Compound	Space group	System	experiment	Method	Mean atomic volume [Å3/atom]
orthorhombic Mo-Pt compound MoPt2	Immm, orthorhombic	biaxially strained by +0.8% in the (100) plane	unstrained MoPt2 (Immm): volume 15.06 Å³/atom (diffraction)	OFR2	15
Ca2Ir3Si	R-3m	-	-	PBEsol	17
tetragonal Ag-Ir-Cu compound Ag4IrCu	I422, tetragonal	-	-	r2SCAN	17
YFe2SiP	I4mm	-	-	HISS	14
chalcopyrite SnZnAs2	-	biaxially strained by +0.5% in the (001) plane	unstrained SnZnAs2 (I-42d): volume 25.04 Å³/atom (diffraction)	optPBE-vdW	27
orthorhombic ordered In0.75Al0.25P0.75As0.25	Amm2, orthorhombic	biaxially strained by -1.2% in the (010) plane	-	r2SCAN	25
orthorhombic Ba2GeS4	Ama2, orthorhombic	-	Ba2GeS4 (Pnma): volume 26.92 Å³/atom (diffraction)	MACE-MPA-0 (machine-learned potential)	30
monoclinic SnHgNa2SSe3	Cm, monoclinic	-	-	HISS+SOC	29
Ti4FeS4	I4/m	-	-	PBEsol	15
monoclinic titanium niobium boride (TiNb3B4)	Cm, monoclinic	-	-	PBEsol	11
monoclinic ordered CdGe0.5Si0.5AsP	C2, monoclinic	-	-	PET-OMAD-S (machine-learned potential)	23
hexagonal Cu-Ag compound CuAg	P-6m2, hexagonal	-	-	PET-OMAD-S (machine-learned potential)	14